Al₂Ga₅P₃Sb₄ (space group R3m), +3% biaxial strain in the (0001) plane | r²SCAN | volume: 26.3 Å3/atom
BiCdRbBr₃Cl₃ (space group P1) | r²SCAN | volume: 35.9 Å3/atom
NaH₂N (space group P-42₁m), -0.5% biaxial strain in the (001) plane | rVV10 | volume: 9.7 Å3/atom; vs measured: unstrained NaH2N (Fddd): volume 11.79 Å³/atom (diffraction)
GaBiSeO₆ (space group P312) | optB86b-vdW | volume: 12.2 Å3/atom
hexagonal diamond silicon (space group P6₃/mmc), +3% biaxial strain in the (10-10) plane | GGA-PBEsol | volume: 21.0 Å3/atom; vs measured: unstrained Si (Fd-3m): volume 20.02 Å³/atom (298 K, diffraction)
Al₄In₂P₃Sb₃ (space group P3m1) | PET-OMAD-S (machine-learned potential) | volume: 26.2 Å3/atom
NbTi₂C₂Si (space group P-6m2) | LDA | volume: 11.9 Å3/atom
Ir₃La₂Ge (space group R-3m) | vdW-DF2 | volume: 21.4 Å3/atom
ordered Mg₀.₅Hg₀.₂₅Zn₀.₂₅Se (space group I-42m) | r²SCAN | volume: 26.1 Å3/atom
Ti4TaAg3 (space group P4/mmm) | r2SCAN+rVV10 | volume: 16.9 Å3/atom
ordered BeTe₀.₇₅Se₀.₂₅ (space group Amm2) | r²SCAN | volume: 22.3 Å3/atom
ordered In₀.₅Ga₀.₅P₀.₅Sb₀.₅ (space group Pmm2) | GGA-PBEsol | volume: 26.8 Å3/atom
Co₄RhNb (space group F-43m) | r2SCAN+rVV10 | volume: 12.3 Å3/atom
Na2Ti2O5 (space group C2/m) | SevenNet-0 (machine-learned potential) | volume: 14.2 Å3/atom
NaInO₂ (sodium indate) (space group I-42d) | HISS (remark: doubtful: it relaxed to a cell whose proportions differ from the given one's by over 8%) | volume: 15.7 Å3/atom
In₂Pd₄La (space group I4/mmm) | GGA-PBEsol | volume: 18.7 Å3/atom
HgCu₂GeTeSSe₂ (space group P1) | r²SCAN | volume: 23.6 Å3/atom
Sr2BiNbO6 (space group R-3) | r²SCAN | volume: 14.8 Å3/atom
InScHf (space group P4/nmm) | r2SCAN+SOC | volume: 23.6 Å3/atom
B₂PAs (space group Pmc2₁) | rSCAN | volume: 12.6 Å3/atom
CdAg₂SiTe₄ (space group I-42m) | GGA-PBEsol | volume: 30.5 Å3/atom
Tl3RbS2 (space group P-4m2), at 0.5 GPa | LAK | volume: 35.7 Å3/atom
PtNb₄ (space group R-3m) | r²SCAN | volume: 17.3 Å3/atom
CoPt2 (space group C2/m) | HSE | volume: 14.5 Å3/atom